Simulation summary

HSE12s+SOC gives In$_{4}$BAs$_{2}$PSb$_{2}$ in Cm a calculated lowest direct bandgap of 0.368 eV.
HSE06+D3(BJ) gives CdHg3O4 in Pm (+2% biaxial strain in the (010) plane) a calculated lowest direct bandgap of 2.167 eV, an E(ε) − E(0) of 5.386 meV per atom and a ⟨σ$_{∥}$⟩ (tension positive) of 2.654 GPa.
SCAN gives Pb$_{3}$HgSnS$_{5}$ in R3m a calculated lowest direct bandgap of 0.545 eV.
HLE16 predicts that Li$_{2}$PbGeS$_{4}$ in I-42m (-2.4% [001] uniaxial strain) has a calculated lowest direct bandgap of 3.153 eV.
HSE03 predicts that CoIr$_{3}$Sb$_{4}$Te$_{4}$ in R3 ((0001) biaxial strain, ε$_{∥}$ = +2.4%, ε$_{⊥}$ = 0) has a calculated lowest direct bandgap of 1.234 eV.
hybrid DFT (HSE06) predicts that ZnGeO3 in Amm2 has a calculated lowest direct bandgap of 3.371 eV.
revPBE0 predicts that ordered Cs$_{0.2}$K$_{0.4}$Rb$_{0.4}$F in C2/m (-3% [001] uniaxial strain) has a calculated lowest direct bandgap of 8.819 eV.
hybrid DFT (HSE06) predicts that Ag2CdSiSeTe3 in Cm has a calculated lowest direct bandgap of 1.096 eV.
DFT (PBEsol) gives BeTe in F-43m (-0.75% [001] uniaxial strain) a calculated lowest direct bandgap of 3.544 eV. When unstrained BeTe (zinc blende, F-43m) is measured, the smallest direct gap is 4.1 eV (300 K, optical reflection).
DFT (r2SCAN) gives Ca$_{2}$Zn$_{5}$O$_{7}$ in R3m a calculated lowest direct bandgap of 1.328 eV.
PBEsol+U predicts that ordered Cd$_{0.8}$Zn$_{0.2}$S in I-4m2 has a calculated lowest direct bandgap of 1.174 eV.
evGW@r2SCAN predicts that ordered Sc$_{0.5}$In$_{0.25}$Al$_{0.25}$N in Pm ((010) biaxial strain, ε = +1%) has a calculated lowest direct bandgap of 3.237 eV.
DFT (r2SCAN) predicts that Y$_{2}$H$_{2}$O$_{2}$SeS in Pm has a calculated lowest direct bandgap of 3.159 eV.
r2SCANh gives Mg2Si in Fm-3m (-3.6% uniaxial strain along [001], other dimensions held) a calculated lowest direct bandgap of 2.887 eV. Experiment gives unstrained Mg2Si (antifluorite, Fm-3m) a smallest direct gap of 2.27 eV (E0 transition at k = 0, tentative assignment, electroreflectance).
AK13 gives half-Heusler HfIrSb a calculated lowest direct bandgap of 1.278 eV.
hybrid DFT (HSE06) predicts that MgLiCuSnS$_{4}$ in I-4 ((001) biaxial strain, ε = +1%) has a calculated lowest direct bandgap of 2.260 eV, an E(ε) − E(0) of 0.861 meV per atom and a ⟨σ$_{∥}$⟩ (tension positive) of 0.632 GPa.
HISS predicts that HgGaAsS in R3m has a calculated lowest direct bandgap of 1.270 eV and a hole effective mass m$_{h}$* harmonically averaged over directions of 0.177 m0.
hybrid DFT (HSE06) predicts that LaNiSb in F-43m has a calculated lowest direct bandgap of 1.462 eV.
hybrid DFT (HSE06) gives ordered In$_{0.5}$Ga$_{0.5}$N in P3m1 (at 1.5 GPa) a calculated lowest direct bandgap of 1.510 eV. As measured, In0.5Ga0.5N (alloy, wurtzite, P63mc) has a band gap of 1.75 eV (film, 295 K, optical absorption).
hybrid DFT (HSE06) gives Pt$_{2}$P$_{3}$N in P2$_{1}$ (-4.5% strain along the [010] axis, no transverse cell relaxation) a calculated lowest direct bandgap of 1.429 eV.
DFT (PBEsol) predicts that tetragonal Rb2HgSnTe4 in I-42m (remark: doubtful: the gap is so narrow that the bands may be crossed or inverted) has a calculated lowest direct bandgap of 0.361 eV.
LAK predicts that Pb$_{3}$Sn$_{3}$S$_{4}$Se$_{2}$ in P3m1 (remark: doubtful: it relaxed to a cell whose proportions differ from the given one's by over 8%) has a calculated lowest direct bandgap of 1.042 eV.
hybrid DFT (HSE06) gives half-Heusler ZrNiGe ((001) biaxial strain, ε = +1.5%) a calculated lowest direct bandgap of 1.353 eV, an E(ε) − E(0) of 6.612 meV per atom and a ⟨σ$_{∥}$⟩ (tension positive) of 4.235 GPa.
HSE12s gives Mg$_{2}$HgSeTe$_{2}$ in Cm (with the lattice vectors of Cd$_{2}$HgSeTe$_{2}$) a calculated lowest direct bandgap of 1.778 eV.